Calculated properties

formula & space group & case & experiment & method & remark & result \\
\hline
NaLi$_{2}$O$_{3}$ & R32 & - & - & DFT-PBEsol & doubtful: the cell and its end members may not have kept one structure & energy of mixing from LiO and NaO in the P-6m2 structure 106.0 meV/atom \\
Hf$_{2}$RuCu & Fm$\bar{3}$m & uniaxial strain ε = +1.6% along [110] & - & DFT (r2SCAN) & - & density of states within about 0.2 eV of the Fermi level 0.667 states/eV per atom; mean Fermi velocity 3.840 10⁵ m/s; energy relative to the unstrained cell 1.790 meV/atom; uniaxial stress, positive in tension 2.166 GPa \\
PdS$_{2}$Cl$_{6}$ & P$\bar{1}$ & - & - & r²SCAN+D3(BJ) & - & computed band gap 1.77 eV \\
HfVNi$_{2}$Ge$_{4}$ & P4mm & same cell size and shape as HfTiNi$_{2}$Ge$_{4}$ & - & hybrid DFT (HSE06) & - & spin polarisation near the Fermi level 18.07 %; largest spin moment on one atom 1.962 μB \\
LiAuAs2 & C2/m & - & - & DFT-PBEsol & - & formation energy -0.22 eV/atom \\
BeZnSe$_{2}$ & Pmc2$_{1}$ & - & - & r²SCAN+D3(BJ) & - & computed smallest direct gap 2.978 eV \\
ordered In$_{0.25}$Ga$_{0.75}$P$_{0.5}$Sb$_{0.5}$ & C2 & - & - & DFT (LDA) & - & electron effective mass 0.04 m_e \\
K$_{2}$GeAs$_{2}$ & Ibam & - & a = 7.028, b = 13.292, c = 6.548 Å (diffraction, on the paper's own axes) & hybrid DFT (HSE06) & - & density 3.200 g/cm³; mean distance to the nearest neighbour 2.843 Å; lattice constant a 7.064 Å; lattice constant b 13.40 Å; lattice constant c 6.595 Å; mean distance from Ge to its 4 nearest neighbours 2.459 Å \\
Mo$_{2}$Ru$_{3}$Ag$_{2}$Rh & Amm2 & same cell size and shape as Mo$_{2}$Ru$_{3}$Ir$_{2}$Rh & - & DFT-PBEsol & - & density of states within about 0.2 eV of the Fermi level 0.682 states/eV per atom \\
ordered In$_{0.8}$Ga$_{0.2}$P$_{0.8}$As$_{0.2}$ & I$\bar{4}$m2 & at p = 1 GPa & - & DFT (r2SCAN) & - & lowest optical phonon at the zone centre (negative if imaginary) 48.48 cm⁻¹ \\
Cu$_{3}$Ag$_{3}$Al$_{2}$ & P$\bar{6}$2m & same cell size and shape as Au$_{3}$Ag$_{3}$Al$_{2}$ & - & hybrid DFT (HSE06) & - & density of states within about 0.2 eV of the Fermi level 0.223 states/eV per atom \\
Mg2Si & Fm-3m & +4.5% shear strain between [001] and [110] & unstrained Mg2Si (antifluorite, Fm-3m): smallest direct gap 2.27 eV (E0 transition at k = 0, tentative assignment, electroreflectance) & LAK & - & computed smallest direct gap 2.440 eV \\
ordered Cs$_{0.5}$K$_{1.5}$AuBi & Pm & - & - & DFT-PBEsol & - & bulk modulus 16 GPa \\
orthorhombic tridymite (silica) & C222$_{1}$ & at p = 4.5 GPa & SiO2 (C2221) at ambient pressure: volume 15.08 Å³/atom (diffraction) & Vashishta (force field) & - & volume 12.2 Å³/atom \\
Hg2Zn3S5 & R3m & +2% uniaxial strain along [11-20] & - & Stillinger-Weber (force field) & without LO-TO splitting & highest zone-center phonon 452 cm-1 \\
Sr2AsI & R-3m & - & - & hybrid DFT (HSE06) & - & lattice constant a 4.618 Å; lattice constant c 23.60 Å; density 4.311 g/cm³; mean distance to the nearest neighbour 3.207 Å; shortest distance from I to its first shell of neighbours 3.574 Å; longest distance from I to its first shell of neighbours 3.574 Å \\